Computed values

hybrid DFT (HSE06) gives TiAg3 [Fm-3m] a density of states within about 0.2 eV of the Fermi level of 0.761 states/eV per atom and a mean Fermi velocity of 4.556 10⁵ m/s.

DFT-PBEsol predicts that V7Ru [I4/mmm, no. 139] has a density of states within about 0.2 eV of the Fermi level of 1.080 states/eV per atom.

BEEF-vdW gives CoGaAl [P4_2/mmc, no. 131] a density of states within about 0.2 eV of the Fermi level of 0.523 states/eV per atom, a shear modulus (Hill average) of 68.71 GPa, a Young's modulus (Hill average) of 172.4 GPa, an elastic constant C11 of 238.8 GPa, an elastic constant C12 of 22.63 GPa and an elastic constant C13 of 64.01 GPa.

DFT-PBEsol gives Ni5Pt3 [I-4m2, no. 119] a density of states within about 0.2 eV of the Fermi level of 1.651 states/eV per atom, a spin polarisation near the Fermi level of -49.91 % and a largest spin moment on one atom of 0.725 μB.

rev-vdW-DF2 gives a sheet of TaMoS2Se2 a density of states within about 0.2 eV of the Fermi level of 0.570 states/eV per atom.

mBEEF predicts that Nb4W2Mo3 [P-3m1, no. 164] (-0.5% biaxial strain parallel to (0001)) (remark: doubtful) has a density of states within about 0.2 eV of the Fermi level of 0.548 states/eV per atom.

TM predicts that cubic lanthanum iron oxide [Pm-3m, no. 221] has a density of states within about 0.2 eV of the Fermi level of 0.536 states/eV per atom, a spin polarisation near the Fermi level of -66.92 % and a largest spin moment on one atom of 2.425 μB. As measured, LaFeO3 (Pnma) has an ordered moment of 4.65 μB (for Fe, 43 K, neutron powder diffraction).

AM05 gives Y2C electride [R-3m] (+1.8% shear strain between [0001] and [11-20]) a density of states within about 0.2 eV of the Fermi level of 0.925 states/eV per atom, a mean Fermi velocity of 2.290 10⁵ m/s, an energy relative to the unstrained cell of 0.254 meV/atom and a shear stress of 0.217 GPa.